Formula	Symmetry	Functional	Result	experiment
FeIrO4	Cmmm	r2SCAN	largest site-resolved magnetic moment 3.72 Bohr magnetons; μ_0M_s 0.58 T; energy change from FM to the most stable non-FM ordering 5 meV per magnetic atom	-
ErAsSe	Pnma	r2SCAN+rVV10	heat of formation -1.68 eV per atom	-
Ho6WO12	R-3	r2SCAN	cell volume per atom 13.2 Å³ per atom	volume = 13.48 Å³/atom (diffraction)
MgSnO3	Pnma	HSE06	calculated min. direct gap 4.08 eV; density 5.81 g cm⁻³; energy relative to the most stable decomposition products 82 meV per atom	-
Hg4CdAs2I4	P21	r2SCAN+rVV10	heat of formation -0.32 eV per atom	-
Zn2TaN3	Cmc21	AMSET without the carriers' screening of phonons (r2SCAN's bands fitted to HSE06's, with spin-orbit coupling)	AMSET-calculated electron mobility μe at 900 K 7 cm² V⁻¹ s⁻¹; (S²σ)_max (n-type, T = 900 K, AMSET) 7.7 μW/(cm K²); thermoelectric power from AMSET for 10¹⁹ electrons/cm³ at 900 K -426 μV/K; zT_max (n-type, 900 K, assumed κ_lat) 0.41; AMSET-calculated n-type mobility at 900 K along the axis with the second-highest mobility 4 cm² V⁻¹ s⁻¹; polar optical phonon scattering rate of electrons in the pure crystal at 900 K 271.9 per ps	-
ScRuZn2 (211)	Fm-3m	r2SCAN	electron work function 3.94 eV	-
La2N	R-3m	r2SCAN, from the optical spectrum	plasma frequency of the Drude term 2.96 eV	-